Mg4In5Ga (P-1) by PET-OMat-S (machine-learned potential) -> volume 23.5 Å³ per atom
Fe3Al4 (I4/mmm) by PBEsol -> volume 12.4 Å³ per atom
Ca2SnO4 (Pbam) by r2SCAN -> volume 13.1 Å³ per atom [observed: volume 13.02 Å³/atom (diffraction)]
CuAgAl2Te4 (I-4) by HSE06 -> volume 29.1 Å³ per atom